ScNi2 (space group Fd-3m), substitutional iron impurity at the nickel site, 1 out of 16 | r²SCAN | lattice parameter a 6.878 angstrom | average nearest-neighbor distance at the 6-coordinate dopant site 2.401 angstrom | relative change in volume per atom 0.917 %
SnBiSbTe4 (space group C2/m) | rev-vdW-DF2 | lattice parameter a 27.83 angstrom | cell length b 4.407 angstrom | c-axis lattice parameter 7.645 angstrom | ρ 6.830 g/cm³ | average nearest-neighbour interatomic distance 3.084 angstrom | lattice parameter β (conventional cell) 95.36 deg
stannite-type Cu2FeGeS4, substitutional aluminum impurity at the germanium site, 1 out of 4 | GGA-PBE (remark: not the ground state) | lattice parameter a 5.326 angstrom | c-axis lattice parameter 10.57 angstrom | average nearest-neighbor distance at the 4-coordinate dopant site 2.283 angstrom | relative change in volume per atom -0.203 %
NbMoS3Se (space group P3m1), substitutional arsenic impurity at the selenium site, 1 out of 4 | PBE+D3(BJ) | lattice parameter a 3.223 angstrom | c-axis lattice parameter 12.27 angstrom | average nearest-neighbor distance at the 3-coordinate dopant site 2.706 angstrom | relative change in volume per atom -0.771 %
lithium orthogermanate (Li4GeO4) (space group Cmcm) | GGA-PBE | lattice parameter a 7.857 angstrom | cell length b 7.397 angstrom | c-axis lattice parameter 6.111 angstrom | ρ 3.074 g/cm³ | average nearest-neighbour interatomic distance 1.862 angstrom | mean Ge–neighbor distance (4 nearest neighbors) 1.790 angstrom [experimental value: a = 7.76, b = 7.36, c = 6.05 Å (diffraction, on the paper's own axes)]
WNbO4 (space group Cmmm) | GGA-PBEsol | lattice parameter a 6.968 angstrom | cell length b 7.029 angstrom | c-axis lattice parameter 2.762 angstrom | ρ 8.365 g/cm³ | average nearest-neighbour interatomic distance 1.989 angstrom | shortest interatomic distance 1.953 angstrom
ordered Mg0.25Cd0.5Zn0.25O (space group Pm) | r²SCAN | lattice parameter a 5.480 angstrom | cell length b 3.396 angstrom | c-axis lattice parameter 6.007 angstrom
C (space group Fd-3m), Al substituting for C, 1 in 54 | GGA-PBE | lattice parameter a 3.614 angstrom | average nearest-neighbor distance at the 4-coordinate dopant site 1.790 angstrom | relative change in volume per atom 3.409 %
ordered Sn0.5Ge0.5 (space group Imm2) | GGA-PBE | lattice parameter a 4.391 angstrom | cell length b 14.37 angstrom | c-axis lattice parameter 7.601 angstrom | ρ 5.301 g/cm³ | average nearest-neighbour interatomic distance 2.606 angstrom | mean Ge–neighbor distance (4 nearest neighbors) 2.638 angstrom
Ga3AlAs3Sb (space group Pm), Cd substituting for Al, 1 in 4 | r²SCAN | lattice parameter a 7.139 angstrom | cell length b 4.116 angstrom | c-axis lattice parameter 7.124 angstrom | average nearest-neighbor distance at the 4-coordinate dopant site 2.646 angstrom | relative change in volume per atom 1.012 %
Si6C5Ge (space group P1) | GGA-PBEsol | lattice parameter a 3.146 angstrom | cell length b 5.280 angstrom | c-axis lattice parameter 8.608 angstrom
Ga5N2P2As (space group Cm), O substituting for N (site 1 of 2), 1 in 6 | r²SCAN | lattice parameter a 6.442 angstrom | cell length b 3.644 angstrom | c-axis lattice parameter 14.95 angstrom | average nearest-neighbor distance at the 4-coordinate dopant site 2.311 angstrom | relative change in volume per atom 2.240 %
Bi2GeO5 (space group Cmc21), substitutional antimony impurity at the germanium site, 1 out of 4 | r²SCAN | lattice parameter a 15.71 angstrom | cell length b 5.550 angstrom | c-axis lattice parameter 5.553 angstrom | average nearest-neighbor distance at the 4-coordinate dopant site 1.979 angstrom | relative change in volume per atom 3.252 %
Si2CGe (space group Pmn21) | GGA-PBE | lattice parameter a 3.541 angstrom | cell length b 7.170 angstrom | c-axis lattice parameter 4.993 angstrom | ρ 3.688 g/cm³ | average nearest-neighbour interatomic distance 2.032 angstrom | mean Ge–neighbor distance (3 nearest neighbors) 2.080 angstrom
IrCoNiSi6 (space group P3m1) | GGA-PBEsol | lattice parameter a 3.852 angstrom | c-axis lattice parameter 9.489 angstrom | ρ 6.514 g/cm³ | average nearest-neighbour interatomic distance 2.315 angstrom | shortest interatomic distance 2.257 angstrom
rock-salt strontium sulfide (space group Fm-3m) | GGA-PBEsol | lattice parameter a 5.976 angstrom | ρ 3.724 g/cm³ | average nearest-neighbour interatomic distance 2.988 angstrom | shortest interatomic distance 2.988 angstrom [experimental value: a = 6.02 Å (cubic), density 3.67 g/cm³ (cubic, theoretical density)]
CoTi (space group Pm-3m) | GGA-PBEsol | lattice parameter a 2.937 angstrom | ρ 7.002 g/cm³ | average nearest-neighbour interatomic distance 2.543 angstrom | shortest interatomic distance 2.543 angstrom [experimental value: a = 2.992 Å (X-ray diffraction)]
La2Zn6Ge3 (space group P-62m) | r²SCAN | lattice parameter a 7.675 angstrom | c-axis lattice parameter 4.136 angstrom | ρ 6.988 g/cm³ | average nearest-neighbour interatomic distance 2.644 angstrom | mean Ge–neighbor distance (5 nearest neighbors) 2.571 angstrom [experimental value: a = 7.709, c = 4.15 Å (diffraction)]
WMoS2Te2 (space group Cm) | r²SCAN+D3(BJ) | lattice parameter a 14.00 angstrom | cell length b 3.361 angstrom | c-axis lattice parameter 5.777 angstrom | ρ 7.472 g/cm³ | average nearest-neighbour interatomic distance 2.502 angstrom | lattice parameter β (conventional cell) 101.5 deg
SnPtSSe3 (space group P3m1), substitutional bismuth impurity at the sulfur site, 1 out of 4 | r²SCAN+D3(BJ) | lattice parameter a 3.782 angstrom | c-axis lattice parameter 11.20 angstrom | average nearest-neighbor distance at the 3-coordinate dopant site 2.944 angstrom | relative change in volume per atom 0.180 %
HfZr4C2N3 (space group Cm) | GGA-PBE | lattice parameter a 5.683 angstrom | cell length b 3.278 angstrom | c-axis lattice parameter 13.49 angstrom
ScInN2 (space group R-3m), Cd substituting for Sc, 1 in 7 | GGA-PBEsol | lattice parameter a 3.258 angstrom | c-axis lattice parameter 15.72 angstrom | average nearest-neighbor distance at the 6-coordinate dopant site 2.362 angstrom | relative change in volume per atom 1.320 %
HfThSi2O8 (space group I-4m2) | GGA-PBEsol | lattice parameter a 6.877 angstrom | c-axis lattice parameter 6.113 angstrom
ordered Sb2Te2.5Se0.5 (space group P1) | PBE+D3(BJ) | lattice parameter a 4.231 angstrom | cell length b 7.328 angstrom | c-axis lattice parameter 10.17 angstrom